GGA-PBE gives tetragonal Sn2GeC in P-4m2 a density of states N(E) averaged over approximately EF ± 0.4 eV of 0.214 states/eV per atom and a SnC–SnGe mixing energy (F-43m endmembers as reference) of 243.8 meV per atom.
AM05+U gives MoV3O8 in Cm a magnetic moment of 0.42 μB per atom.
GGA-PBEsol predicts that a neutral vacant magnesium site (Va_{Mg}) in wurtzite magnesium telluride in P6_3mc (supercell of 36 atoms) has an average displacement of first-nearest-neighbor atoms away from the defect site of -0.197 angstrom and a maximum displacement of a host atom from its unrelaxed position of 0.229 angstrom.
MACE-MPA-0 (machine-learned potential) predicts that a neutral vacant molybdenum site (Va_{Mo}) (next to 6 Te) in trigonal ordered MoS0.5Te1.5 in P3m1 (pure-element reservoirs, 24-atom supercell) (remark: doubtful: it includes the strain energy of another functional's geometry) has an energy of formation of 1.96 eV.
r²SCAN+D3(BJ) gives a sheet of rhombohedral ordered AlSe0.5S0.5 in R3m (layer number N = 1) a conduction band minimum below the vacuum level of 3.92 eV.
PET-OMAD-S (machine-learned potential) gives a substitutional arsenic dopant (As_{Si}) in silicon (1 out of 32) a substitutional energy of 0.36 eV.
r²SCAN predicts that monoclinic In5GaAl4P4As6 in Pm (remark: doubtful: it includes the strain energy of another functional's geometry) has a Ga3Al2P2As3–In3Al2P2As3 mixing energy (Cm endmembers as reference) of 0.547 meV per atom.
r²SCAN predicts that a neutral hydrogen interstitial defect (H_{i}) in stishovite (silicon dioxide) in P4_2/mnm (supercell of 24 atoms) has a maximum displacement of a host atom from its unrelaxed position of 0.183 angstrom.
When PtSi (Pnma) is measured, the work function is 4.97 eV. BLYP gives an orthorhombic platinum silicide(001) slab (t_film = 11.8 Å) a WF of 4.28 eV.
r²SCAN predicts that a sheet of tantalum(IV) sulfide has a WF of 5.19 eV.
GGA-PBE gives a rhombohedral Mg5Ge(10-10) slab in R32 (t_film = 6.3 Å) a surface energy γ of 0.64 J/m2.
PBE+D3(BJ) predicts that monoclinic HfTaSe4 in C2/m has a unit cell dimension a of 13.65 angstrom, a unit cell dimension b of 3.561 angstrom, a unit-cell parameter c of 6.193 angstrom, a crystal density of 8.344 g/cm3, a mean distance to the closest neighbouring atom of 2.613 angstrom and a ∠(a, c) of the conventional cell of 116.8 deg.
r²SCAN predicts that neutral antisite arsenic on the rhodium sublattice (As_{Rh}) in orthorhombic CeRhAs in Pnma (pure-element reservoirs, 24-atom supercell) has an energy of formation of 1.64 eV.
Measurements on the (110) surface of ZnS (F-43m) find an electron affinity of 3.8 eV ((110) face, photoemission ionisation energy minus band gap). LAK predicts that the (110) surface plane of sphalerite (zinc sulphide) (t_film = 15.4 Å) has a conduction band minimum below the vacuum level of 3.22 eV.
GGA-PBEsol gives an orthorhombic ordered Zr0.5Ti0.5Si(010) slab in Pmc2_1 (t_film = 15.5 Å) a WF of 3.80 eV.
PBE0+D3(BJ) gives a (100) film of SrCaTi2O6 (about 8 Å thick, with Se for the outermost O) a calculated minimum direct band gap of 2.527 eV.
r²SCAN predicts that Cd4ZnHgTe6 in Pm has an average volume per atom of 34.1 Å³/atom.
LDA predicts that neutral antisite bismuth on the selenium sublattice (Bi_{Se}) (next to 3 Bi and 3 Sb) in monoclinic BiSb3Se3Te3 in Cm (supercell of 30 atoms) (remark: doubtful) has a net μ_spin per cell of 0.074 μB and a max. atomic spin moment ms of 0.006 μB.
PET-OMat-S+D3(BJ) (machine-learned potential) predicts that HfZrS4 in P21/m has an average volume per atom of 21.7 Å³/atom.
HSE06@PBE predicts that a tetragonal BaCdSbF(100) slab in P4/nmm (t_film = 6.8 Å) has an ionization potential of 3.47 eV.
AM05 gives a neutral vacant carbon site (Va_{C}) in rhombohedral Ge3C in R3m (28-site supercell, μ_Ge at the Ge-rich limit) (remark: doubtful: it includes the strain energy of another functional's geometry) an energy of formation of -0.63 eV.
Measurements on GaP (zincblende, F-43m) find an electron affinity of 3.8 eV (298 K). GGA-PBE gives the (10-10) surface of wurtzite GaP in P63mc (13.3 Å film) a conduction band minimum below the vacuum level of 3.87 eV.
GGA-PBE gives a sheet of BiSbS3 a conduction band minimum below the vacuum level of 5.18 eV.
Experimentally, GaN (wurtzite, P63mc) has an electron affinity of 4.1 eV (298 K). PW91 predicts that a zinc-blende gallium(III) nitride(110) slab (t_film = 9.5 Å) has a conduction band minimum below the vacuum level of 4.21 eV.
GGA-PBEsol gives oxygen substituting for nitrogen (O_{N}) in spinel germanium(IV) nitride (1 out of 16) a unit cell dimension a of 8.268 angstrom, an average distance from the dopant site to its 4 nearest neighbors of 2.066 angstrom and a ΔV/V (per-atom volumes) of 1.287 %.
PBE+D3(BJ) predicts that arsenic substituting for selenium (As_{Se}) (next to 3 W) in trigonal TaWS2Se2 in P3m1 (1 out of 8) has a unit cell dimension a of 3.295 angstrom, a unit-cell parameter c of 12.27 angstrom, an average distance from the dopant site to its 3 nearest neighbors of 2.559 angstrom and a ΔV/V (per-atom volumes) of -0.574 %.
Experimentally, ThB6 (Pm-3m) has a work function of 2.9 eV (thermionic). GGA-PBEsol predicts that a cubic thorium hexaboride(311) slab in Pm-3m (t_film = 4.9 Å) has a WF of 4.27 eV.
LDA gives an orthorhombic MnVO4(100) slab in Cmmm (t_film = 12.6 Å) a density of states N(E) averaged over approximately EF ± 0.2 eV of 0.515 states/eV per atom, a spin polarization around the Fermi energy of -36.54 % and a max. atomic spin moment ms of 2.486 μB.
SevenNet-0 (machine-learned potential) gives a monoclinic ordered Ge0.5Si0.5O2(001) slab in P2_1/c (t_film = 7.1 Å) a surface energy γ of 1.31 J/m2.
GGA-PBEsol predicts that monoclinic ordered PtGe0.125Si0.875 in Pm has an average volume per atom of 15.1 Å³/atom.
LDA predicts that a tetragonal ordered Ta0.5Nb0.5C(110) slab in P4/mmm (t_film = 8.9 Å) has a WF of 3.83 eV.
EAM (force field) gives Fe3Ni2 in C2/m (remark: without LO-TO splitting) a highest phonon wavenumber at q = 0 (without LO–TO splitting) of 281 cm^-1.